{"formula": "M-yttrium tantalate", "case": "Sr_Ta defect, on 1 of 4 sublattice sites", "xc": "r²SCANh", "calculated widest gap near the Fermi level [eV]": 2.885, "calculated gap between filled and empty levels [eV]": 0.284, "net spin moment of the cell [μB]": 3, "largest spin moment on one atom [μB]": 0.601, "experimental value": "undoped YTaO4 (C2/c): band gap = 5.0 eV (transmittance)"}
{"formula": "wurtzite indium nitride", "xc": "M05-2X", "calculated widest gap near the Fermi level [eV]": 3.518, "calculated gap between filled and empty levels [eV]": 3.518, "experimental value": "band gap = 0.7 eV (wurtzite, 298 K, approximate)"}
{"formula": "monoclinic MoRuNi", "sg": "P2₁/m, #11", "case": "(010) surface, film 6.3 angstroms in thickness", "xc": "r²SCAN+rVV10", "density of states within about 0.2 eV of the Fermi level [states/eV per atom]": 1.232}
{"formula": "tetragonal La₂PtCu₃Al₄", "sg": "P-4m2, #115", "case": "Tl_Al defect (site 2 of 3), on 1 of 16 sublattice sites", "xc": "HSE", "remark": "doubtful: it includes the strain energy of another functional's geometry", "substitution energy [eV]": 0.64}
{"formula": "Mg3Zn4Se7", "sg": "R3m", "xc": "AM05", "remark": "doubtful: it includes the strain energy of another functional's geometry", "formation energy [eV per atom]": -0.88}
{"formula": "stannite Cu₂HgSiTe₄", "case": "Au_Cu defect, on 1 of 8 sublattice sites", "xc": "evGW0@r²SCAN", "calculated widest gap near the Fermi level [eV]": 0.342, "calculated gap between filled and empty levels [eV]": 0.342}
{"formula": "rhombohedral magnesium cyanamide", "sg": "R-3m, #166", "xc": "HSE", "calculated band gap [eV]": 5.09}
{"formula": "trigonal SrCaAg₂As₂", "sg": "P-3m1, #164", "xc": "PET-OMAD-S (machine-learned potential)", "remark": "without LO-TO splitting", "highest zone-center phonon frequency [cm⁻¹]": 201}